Calculated properties

Task: estimate the r²SCAN+rVV10 result for rock-salt AlN ((110) biaxial strain, ε = -3%).
Answer: atomic volume 7.8 Å³ per atom
In the lab, unstrained AlN (P63mc) shows a volume of 10.43 Å³/atom (diffraction).

Task: estimate the PET-OMat-S (machine-learned potential) result for VRuCuAu (Pmmm, orthorhombic) (remark: without LO-TO splitting).
Answer: maximum zone-center phonon frequency (no LO-TO splitting) 232 cm⁻¹

Task: estimate the MS1 result for GeCdSn2SbAs3 (Cm, monoclinic) (remark: doubtful: it includes the strain energy of another functional's geometry).
Answer: heat of formation 0.05 eV per atom

Q: What does GGA-PBEsol give for Hf3ZrSe8 (P2/m, monoclinic) (remark: doubtful: it relaxed to a cell whose proportions differ from the given one's by over 8%)?
A: The heat of formation is -1.18 eV per atom.